Calculated properties

Crystal	Space group	System	experimental value	Theory	Remark	Result
orthorhombic Cd2Hg4Zn6Te3Se9	Fmm2, No. 42	-	-	DFT-PBEsol	-	volume 26.8 Å³/atom
trigonal francium rubidium bromide FrRb2Br3	P-3m1, No. 164	neutral antisite Fr on the Rb sublattice (Fr_Rb), 24-atom simulation cell, with respect to the elemental phases	-	N12	-	defect formation energy 0.12 eV
V12AuGa3	Pmmm	neutral Ga vacancy (site 2 of 2), 32-atom cell, from the pure elements	-	hybrid DFT (HSE06)	doubtful: it includes the strain energy of another functional's geometry	defect formation energy 4.04 eV
Mg3Hf2	R-3m	(11-20) surface, 7.9 Å film	-	DFT-PBEsol	doubtful	density of states within about 0.2 eV of the Fermi level 0.895 states/eV per atom
orthorhombic intermetallic IrNi6Ag5	Immm, No. 71	-	-	DFT-PBEsol	-	energy of formation 0.27 eV/atom
monoclinic intermetallic MgLa2Co2	C2/m, No. 12	-	-	hybrid DFT (HSE06)	-	calculated band gap 0.00 eV
tetragonal zirconium gallium antimonide Zr2GaSb3	P-4m2, No. 115	neutral Sb-site vacancy (V_Sb) (9-fold site), 24-atom simulation cell, with respect to the elemental phases	-	SCAN+rVV10	doubtful: it includes the strain energy of another functional's geometry	defect formation energy 3.08 eV
orthorhombic intermetallic Mn3Ga2Al	Cmmm, No. 65	-	-	PET-OMat-S (machine-learned potential)	-	shear modulus (Hill average) 73.23 GPa; Young's modulus (Hill average) 181.2 GPa; Poisson's ratio (Hill average) 0.237; longitudinal speed of sound in a polycrystal 5.551 km/s; transverse speed of sound in a polycrystal 3.258 km/s; elastic Debye temperature 454.0 K
orthorhombic strontium calcium palladium antimonide Sr2CaPd3Sb4	C222, No. 21	substitutional Li on the Pd site (Li_Pd) (8-fold site), 1 in every 9 substituted	-	hybrid DFT (HSE06)	-	density of states within about 0.4 eV of the Fermi level 0.364 states/eV per atom
rhodium palladium arsenide RhPdAs	-	(100)-cut slab, around 8 Å in thickness, indices relative to the ordered structure's axes, outermost Rh exchanged for Ir	-	DFT-PBEsol	-	work function 4.97 eV
tetragonal BaAg2SiSe4	I-42m, No. 121	-	-	WC	doubtful: it includes the strain energy of another functional's geometry	energy of formation -0.76 eV/atom
monoclinic W2S3Te	Cm, No. 8	-	-	HSE06+D3(BJ)	-	calculated smallest direct gap 1.867 eV; hole mass (harmonic mean over directions) 0.773 m_e
cubic intermetallic LaYAgCu	F-43m, No. 216	-	-	LDA (VWN)	-	density of states within about 0.2 eV of the Fermi level 0.861 states/eV per atom; mean Fermi velocity 3.530 10⁵ m/s
monoclinic titanium iron nitride Ti5FeN6(010)	C2/m, No. 12	13.4 Å thick layer	-	DFT-PBEsol	not the ground state	surface energy 2.94 J/m2
monoclinic zinc chromium oxide Zn2Cr3O8(100)	C2/m, No. 12	9.5 Å thick layer	-	DFT-PBEsol	-	surface energy 0.51 J/m2
CeCd3	I4/mmm	-	-	DFT-PBEsol	-	lattice constant a 5.060 Å; lattice constant c 7.154 Å; density 8.654 g/cm³; mean distance to the nearest neighbour 3.098 Å; mean distance from Ce to its 8 nearest neighbours 3.099 Å
monoclinic AsP	C2/m, No. 12	2D slab, number of layers: 1	-	mBEEF	-	electron affinity 3.99 eV
Hf6BGe2	P31m	W substituting for Hf (14-fold site), 1 in 18	-	MS0	doubtful: it includes the strain energy of another functional's geometry	substitution energy 0.39 eV
monoclinic cesium rubidium silver phosphide Cs3RbAg2P2	Pm, No. 6	neutral antisite Rb on the Ag sublattice (Rb_Ag), 32-site supercell	-	DFT (r2SCAN)	-	calculated widest gap near the Fermi level 1.020 eV; calculated gap between filled and empty levels 1.020 eV
hexagonal niobium platinum germanide NbPtGe(11-20)	P-6m2, No. 187	6.5 Å thick layer	bulk NbPtGe (Pnma): band gap = 0 eV (metallic, no gap)	hybrid DFT (HSE06)	-	calculated band gap 0.00 eV
cubic intermetallic Rh7Pt	Fm-3m, No. 225	substitutional Ag on the Pt site (Ag_Pt), 1 in every 4 substituted	-	hybrid DFT (HSE06)	-	density of states within about 0.4 eV of the Fermi level 0.924 states/eV per atom
trigonal sodium titanium aluminum nitride NaTi7Al4N4	P-3m1, No. 164	middle pair	-	DFT (r2SCAN)	-	shortest distance between the two Na atoms 4.503 Å
cubic intermetallic LaYAgZn(110)	F-43m, No. 216	7.7 Å thick layer	-	r2SCAN+SOC	doubtful: it includes the strain energy of another functional's geometry	surface energy 0.95 J/m2
tetragonal intermetallic BaPt2Ga2(100)	P4/nmm, No. 129	8.9 Å thick layer	-	HISS	-	calculated band gap 0.00 eV